MoHf₂N₃ [I4/mmm] / PBE (remark: doubtful) / DOS within ~0.2 eV of E_F 0.432 states/eV per atom
ordered Sc₀.₅Ga₀.₅N [R3̄m], +1% (0001) biaxial strain, out-of-plane dimension fixed / PBEsol / frequency of the lowest Γ-point optical mode (negative values denote imaginary frequencies) 128.3 cm-1 / orientationally averaged electronic relative permittivity ε_r,∞ 9.098
PtHf₃S₈ [P2/m] / WC (remark: doubtful: it includes the strain energy of another functional's geometry) / ΔE_f -1.37 eV/atom
GeTaVS₆, freestanding sheet / PBEsol / valence band maximum below the vacuum level 5.61 eV
HgCdSTe [R3m], -1.5% (0001) biaxial strain / Stillinger-Weber (force field) / mean atomic volume 28.6 Å^3/atom
Zn2HfGeO6 [R3] / PBE / hole eff. mass (directional harmonic avg.) 3.415 m_0
baddeleyite (ZrO₂) / PET-OMat-S (machine-learned potential) / mean atomic volume 12.0 Å^3/atom; vs lab value: volume 11.88 Å³/atom (diffraction)
PbSnO2, sheet, +1.6% biaxial strain in its plane / GLLB-SC / electron effective mass 0.58 m_0
zinc-blende CdTe [F-43m], -1% biaxial strain in the (111) plane / B3LYP / theoretical energy gap 1.68 eV; vs lab value: unstrained CdTe (cubic, F-43m): band gap 1.45 eV
KIn2CP [P4mm] / LAK (remark: doubtful: it includes the strain energy of another functional's geometry) / ΔE_f 0.31 eV/atom
NiVSi [F4̄3m], +1.12% [001]/[110] shear strain / PBEsol / DOS within ~0.2 eV of E_F 1.323 states/eV per atom / average band velocity magnitude at E_F 1.448 10⁵ m/s / spin polarisation in the vicinity of the Fermi level 77.56 % / maximum spin magnetic moment on a single atom 0.742 Bohr magnetons / elastic strain energy 0.480 meV per atom / τ_shear 1.040 GPa
PbTl2GeTe2, sheet, -2.4% uniaxial strain along a shortest lattice vector / PBEsol / vacuum work function 5.05 eV
NbTa₂N₃ [Pmm2], +2% strain applied along the [010] axis / PET-OMat-S (machine-learned potential) / mean atomic volume 11.7 Å^3/atom
B2 OsTi / r2SCAN (remark: without LO-TO splitting) / ω_max(Γ) 230 cm-1
Zn2MnO4 [P4122] / PBE+U / magnetic moment per atom 0.43 μB per atom
PdCaO₂ [Imma], with the lattice vectors of PbPdO₂ / AM05 / theoretical energy gap 0.32 eV